## tetragonal Bi2BaLi2 (P4/nmm)
r2SCAN+rVV10 results
calculated band gap: 0.0 eV

## rhombohedral PbCsF3 (R3c)
hybrid DFT (HSE06) results
calculated band gap: 4.8 eV

## Li2Th(CN2)3 (P63/mcm)
DD-r2SCANH with spin-orbit coupling results
calculated band gap: 5.4 eV

## tetragonal double perovskite GaSr2SbO6
an optimally tuned hybrid with spin-orbit coupling results
calculated band gap: 4.1 eV
measured: band gap 3.83 eV (B-site ordered tetragonal double perovskite, powder, 300 K, diffuse reflectance)

## K2Zn(CN)4 (Fd-3m)
hybrid DFT (HSE06) results
calculated band gap: 7.8 eV

## orthorhombic Ta2O4ICl (Amm2)
hybrid DFT (HSE06) results
calculated band gap: 1.5 eV

## monoclinic Nb2CsO5F (Cc)
DD-r2SCANH with spin-orbit coupling results
calculated band gap: 5.0 eV

## monoclinic SbO2F (Cc)
r2SCAN+D4 results
calculated band gap: 2.2 eV

## Na4ZnPCl3 (P4/nmm)
hybrid DFT (HSE06) results
calculated band gap: 2.0 eV

## trigonal HgAs2O6 (P-31m)
hybrid DFT (HSE06) results
calculated band gap: 2.6 eV

## ZnAs2 (P21/c)
hybrid DFT (HSE06) results
calculated band gap: 0.9 eV
measured: band gap 1.05 eV (monoclinic, exciton optical spectroscopy)

## Ca2LaAlO5 (P4mm)
hybrid DFT (HSE06) results
calculated band gap: 4.1 eV

## CaZr(BO3)2 (R-3)
hybrid DFT (HSE06) results
calculated band gap: 6.3 eV

## tetragonal AuI (I4_1/amd)
hybrid DFT (HSE06) results
calculated band gap: 2.3 eV

## trigonal Mg2AsI (P-3m1)
hybrid DFT (HSE06) results
calculated band gap: 2.7 eV

## AgNbS2 (P63/mmc)
r2SCAN+rVV10 results
calculated band gap: 0.0 eV

## Ag3AsS3 (R3c)
hybrid DFT (HSE06) results
calculated band gap: 1.9 eV
measured: band gap 1.85 eV (proustite, powder, diffuse reflectance spectroscopy)

## orthorhombic Y(CO3)(OH)
DFT (r2SCAN) results
calculated band gap: 6.0 eV

## Li2ScIn (Fm-3m)
r2SCAN+rVV10 results
calculated band gap: 0.0 eV

## Tl4Ta2S11 (P-1)
hybrid DFT (HSE06) results
calculated band gap: 2.1 eV

## bismoclite (BiOCl)
hybrid DFT (HSE06) results
calculated band gap: 3.6 eV
measured: band gap 3.2 eV (tetragonal)

## tetragonal TaInK2Se4 (I-42m)
hybrid DFT (HSE06) results
calculated band gap: 2.2 eV

## rhombohedral Ba3GeO (R-3c)
hybrid DFT (HSE06) results
calculated band gap: 0.4 eV
measured: Ba3GeO (Pnma): optical gap 0.58 eV (at an unstated temperature, by diffuse reflectance, on a polycrystal)

## orthorhombic ZrCdCs2Se4 (Fddd)
hybrid DFT (HSE06) results
calculated band gap: 3.3 eV

## orthorhombic AuK5O2I2 (Pbam)
r2SCAN+rVV10 results
calculated band gap: 2.6 eV

## orthorhombic In4Zn2La (Cmmm)
DFT-PBEsol results
calculated band gap: 0.0 eV

## SrInSn (P63mc)
DFT-PBE results
calculated band gap: 0.0 eV

## tetragonal HfGeTe (P4/nmm)
DFT (r2SCAN) results
calculated band gap: 0.0 eV

## monoclinic Br5Cl (C2)
hybrid DFT (HSE06) results
calculated band gap: 2.1 eV

## tetragonal In7Ir2Ca (I4/mmm)
DFT (r2SCAN) results
calculated band gap: 0.0 eV

## hexagonal Au3PtCs4 (P-6m2)
r2SCAN+rVV10 results
calculated band gap: 0.0 eV

## monoclinic ZrNa2Se3 (C2/m)
hybrid DFT (HSE06) results
calculated band gap: 2.1 eV